Computed values

Ba3UAs4 in I-43m was studied in PBE, where its volume equals 32 Å³ per atom. Within r²SCAN, SrC6 in R-3m is found to have a volume of 11 Å³ per atom. AgIO3 in Pnma was studied in r²SCAN, where its volume equals 16 Å³ per atom. In experiments on AgIO3 (Pca21), the volume is 15.94 Å³/atom (diffraction). Within r²SCAN, Sc4B3C4 in Cmmm is found to have a volume of 11 Å³ per atom. Within r²SCAN, Mn3As2 in P4/nmm is found to have a volume of 20 Å³ per atom. Within r²SCAN, chalcopyrite ZnGeP2 is found to have a volume of 20 Å³ per atom. In experiments on it, the volume is 20.05 Å³/atom (diffraction). Within r²SCAN, Sr2Sn in Pnma is found to have a volume of 38 Å³ per atom. When Sr2Sn (Pnma) is measured, the volume is 37.95 Å³/atom (diffraction). Within r²SCAN, NaMn3V4O12 in Im-3 is found to have a volume of 10 Å³ per atom. Na2ZnGeO4 in I-4 was studied in r²SCAN+rVV10, where its volume equals 13 Å³ per atom. Experiment gives Na2ZnGeO4 (Pc) a volume of 13.26 Å³/atom (diffraction). Within r²SCAN, Cu2MnSiS4 in Pmn21 is found to have a volume of 18 Å³ per atom. K2MnP in P4/nmm was studied in PBE, where its volume equals 37 Å³ per atom. Within r²SCAN, LiVOF4 in P-1 is found to have a volume of 12 Å³ per atom.